Simulation summary

optB88-vdW run on ZrHgCO [#156] finished: volume per atom = 17.5 Å³ per atom
DFT-r2SCAN run on ordered Mg0.5Zn0.5O [#164], uniaxially strained by +2.4% along [11-20] finished: ⟨ε_⊥⟩ = -0.575 %
PBEsol+D3 run on ordered GaP0.5As0.5 [#31], -1% equibiaxial strain in (001) finished: calculated band-gap energy = 1.13 eV; vs observed: unstrained GaP0.5As0.5 (alloy, F-43m): band gap 2.0 eV (300 K)
HSE06@PBE run on RuO4 (ruthenium tetroxide) [#15] finished: calculated band-gap energy = 3.70 eV
DFT-PBE run on NiFe2 [#164], -2% equibiaxial strain in (0001) finished: magnetic moment = 1.87 μB/atom
DFT (LDA) run on ordered Hf0.5Ti0.5Si [#11], -0.8% equibiaxial strain in (001) finished: near-Fermi-level density of states (DOS, window half-width ≈ 0.2 eV) = 0.275 states/eV per atom
DFT-PBE run on Pb3Zr2S7 [I4/mmm] (remark: doubtful: it includes the strain energy of another functional's geometry) finished: formation energy = -0.85 eV per atom
DFT-PBEsol run on GeSiO4 [Cmmm], -1% biaxial strain in the (001) plane finished: lowest ω_opt(Γ) (< 0 if imaginary) = 178.5 1/cm, average electronic part of the relative permittivity = 3.862, static refractive index n(0) averaged over directions = 1.965
PBE+D3(BJ) run on AlLaTe3 [#119] finished: formation energy = -0.81 eV per atom
DFT-PBE run on Al2CuMn [#123] finished: magnetic moment = 0.54 μB/atom
DFT-PBE run on Si2CGe [#115], +1% equibiaxial strain in (001) finished: volume per atom = 15.5 Å³ per atom
MACE-MPA-0 (machine-learned potential) run on WSiO4 [#216], at a pressure of 1.5 GPa finished: volume per atom = 23.2 Å³ per atom
PET-OMat-S (machine-learned potential) run on AlGa2N3 [#146], +2.4% equibiaxial strain in (0001) finished: strain energy per atom = 16.47 meV/atom, mean in-plane stress σ_∥ (positive = tensile) = 9.190 GPa
DFT-PBE run on GaCuSeTe [#9], -1% equibiaxial strain in (100) finished: strain energy per atom = 1.874 meV/atom, mean in-plane stress σ_∥ (positive = tensile) = -1.158 GPa
r2SCAN+rVV10 run on BiAlNi3 [#187] finished: near-Fermi-level density of states (DOS, window half-width ≈ 0.2 eV) = 0.582 states/eV per atom
PET-OMat-S (machine-learned potential) run on Sn3Ag12Sb [#25] finished: lowest ω_opt(Γ) (< 0 if imaginary) = 25.27 1/cm